compound & space group & case & theory & remark & result & expt. \\
\hline
ordered ZnSn0.5Ge0.5As2 & I-4, #82 & - & DD-r2SCANH & - & calculated widest gap near the Fermi level 0.874 eV; calculated gap between filled and empty levels 0.874 eV & - \\
AcHO2 & P2_1, #4 & point defect Sc_Ac, 1 of 8 replaced & HISS & doubtful: the cell isn't fully relaxed & calculated widest gap near the Fermi level 5.739 eV; calculated gap between filled and empty levels 5.739 eV & - \\
GaAuMg2Se4 & I-42m, #121 & - & HSE06 & - & calculated widest gap near the Fermi level 1.885 eV; calculated gap between filled and empty levels 1.885 eV & - \\
Bi2LaO4I & P4/mmm, #123 & point defect Pb_Bi, 1 of 8 replaced & PBEsol & - & calculated widest gap near the Fermi level 1.160 eV; calculated gap between filled and empty levels 0.000 eV & - \\
TiAg2K2Se4 & C222, #21 & point defect Se_Ag^0 (site 2 of 2), 36 atoms/cell & DD-RSH-CAM & - & calculated widest gap near the Fermi level 1.835 eV; net spin moment of the cell 1 μB; largest spin moment on one atom 0.246 μB & - \\
ilmenite SnCdO3 & - & point defect Si_O, 1 of 24 replaced & DD-RSH-CAM & - & calculated widest gap near the Fermi level 2.063 eV; calculated gap between filled and empty levels 1.714 eV & undoped SnCdO3 (ilmenite, R-3): band gap 3.07 eV \\
hexagonal LaBr3 & P63/m & Se substituting for Br, 1 in 18 & vdW-DF2 & - & calculated widest gap near the Fermi level 1.842 eV; calculated gap between filled and empty levels 0.425 eV & undoped LaBr3 (P63/m): optical gap 5.4 eV (10 K, synchrotron luminescence excitation spectra) \\
ordered Mg0.75Hg0.25Se & Pmn2_1, #31 & - & DD-RSH-CAM & - & calculated widest gap near the Fermi level 3.113 eV; calculated gap between filled and empty levels 3.113 eV & - \\